First-principles data

compound  symmetry  system  method  result  experimental value
TiRhAs  Pnma  compare: structure  RPBE  volume in RPBE 15.50 Å³ per atom; formation energy in RPBE -0.829 eV per atom  volume 14.88 Å³/atom (diffraction)
V3CAs  Cmcm  compare: mixture  RPBE  volume in RPBE 12.40 Å³ per atom; formation energy in RPBE -0.482 eV per atom  volume 12.21 Å³/atom (diffraction)
Hf3SiC2  P63/mmc  compare: mixture  RPBE  volume in RPBE 14.90 Å³ per atom; formation energy in RPBE -0.807 eV per atom  -
MnFe4CoRh2  P4mm  compare: elements  RPBE  volume in RPBE 13.11 Å³ per atom; formation energy in RPBE -0.082 eV per atom; largest moment on an atom in RPBE 3.43 μB  -